Simulation summary

r2SCAN+rVV10 predicts that tetragonal AgAl4Sb3Te2 (space group I-4m2, No. 119) has a shear modulus G of 24 GPa and an elastic modulus (E) of 62 GPa.
r2SCAN+rVV10 gives the (510) facet of orthorhombic ordered AlAs0.2P0.8 (space group Cmc21, No. 36) an IP of 5.84 eV.
r2SCAN gives tetragonal AsKOs (space group P4/nmm, No. 129) a heat of formation of -0.21 eV/atom.
an independent-particle absorption spectrum (r2SCAN+rVV10, shifted to HSE06's gap) predicts that monoclinic K4Pr2S4Se3 (space group P2, No. 3) (remark: 4f levels left out) has a calculated offset of the absorption edge above Eg of 0.28 eV, a birefringence (λ = 589 nm) of 0.886 and a n(589 nm) of 2.58.
Meep, on r2SCAN with the gap of HSE06 predicts that γ-magnesium silver antimonide has a 365 nm extinction ratio as a wire-grid polarizer of 49.9 dB and a WGP transmittance at 365 nm of 58 %.
r2SCAN predicts that the (101) facet of tetragonal Cu4KSe3 (space group P4/mmm, No. 123) has a work function Φ of 3.95 eV.
r2SCAN+U gives tetragonal CsCu2O2Tl (space group P-4, No. 81) a shear modulus G of 7 GPa and an elastic modulus (E) of 19 GPa.
r2SCAN+rVV10 gives rhombohedral GeInS (space group R-3m, No. 166) a volume per atom of 25.3 A^3/atom.
HSE06 gives MgAlCH (space group R-3m) a heat of formation of -0.13 eV/atom.
HSE06 gives orthorhombic BaRb2SnTe4 (space group P212121, No. 19) a calculated direct band gap of 1.98 eV.
HSE06 predicts that Ag2CuTaS4 (space group Pmn21) has a calculated electronic band gap of 2.12 eV.
r2SCAN+rVV10 gives tetragonal AuGa2NaTe4 (space group I-4, No. 82) a calculated direct band gap of 0.59 eV.
r2SCAN with independent particles and HSE06's gap, at long wavelengths predicts that In4SeS3 (space group Cc) (gap: HSE06, wavelength: 633, thickness: 500) has an index of refraction n(λ → ∞) at the independent-particle level of 2.86 and an IPA birefringence Δn(0) in the static limit of 0.392.
r2SCAN+rVV10 predicts that the (0001) facet of hexagonal As3Ca2GaInPt (space group P-6m2, No. 187) has a work function Φ of 4.16 eV.
r2SCAN gives monoclinic O7SnTi3 (space group P21/m, No. 11) a volume per atom of 12.0 A^3/atom.
When Ca2V2O7 (P-1) is measured, the band gap is 2.67 eV (powder, UV-visible absorption edge). r2SCAN predicts that monoclinic Ca2V2O7 (calcium pyrovanadate) (space group C2/m, No. 12) has a calculated electronic band gap of 3.61 eV.
r2SCAN gives hexagonal Sc4Zr5 (space group P6/mmm, No. 191) a heat of formation of 0.01 eV/atom.
r2SCAN predicts that Cs2CuNbTe4 (space group Pca21) (temperature: 300) has a r2SCAN BTE lattice thermal conductivity along c at 300 K of 0.19 W/(m K).
r2SCAN gives Pd2I3Br (space group C2221) a heat of formation of -0.33 eV/atom.
r2SCAN predicts that CaTa3O6 (space group Immm) has a spectral width of the transparent region above the lowest plasmon frequency of 0.00 eV, a spectral bandwidth of optical hyperbolicity of 0.27 eV, a CIELAB chroma C*ab of 8, a CIELAB L* of 50, an a* value of 2 and a color coordinate b* of -7.
Meep, on r2SCAN with the gap of HSE06 gives monoclinic NNbO3Ti (space group P21/c, No. 14) (gap: HSE06, wavelength: 248, period: 100, width: 30, height: 150) a 248 nm extinction ratio as a wire-grid polarizer of 36.4 dB and a WGP transmittance at 248 nm of 36 %.
r2SCAN+rVV10 predicts that orthorhombic Cs3STe3V (space group Pnma, No. 62) has a D_calc of 4.37 g/cm³, a ΔE vs. competing phases of 62 meV atom⁻¹ and a cohesive energy of the solid of 3.33 eV/atom.
r2SCAN predicts that orthorhombic CoNaO4Pt (space group Pnma, No. 62) has a D_calc of 8.16 g/cm³, a ΔE vs. competing phases of 46 meV atom⁻¹ and a cohesive energy of the solid of 4.43 eV/atom.
r2SCAN gives monoclinic AuBaCuO4 (space group C2/m, No. 12) a bulk modulus of 64 GPa.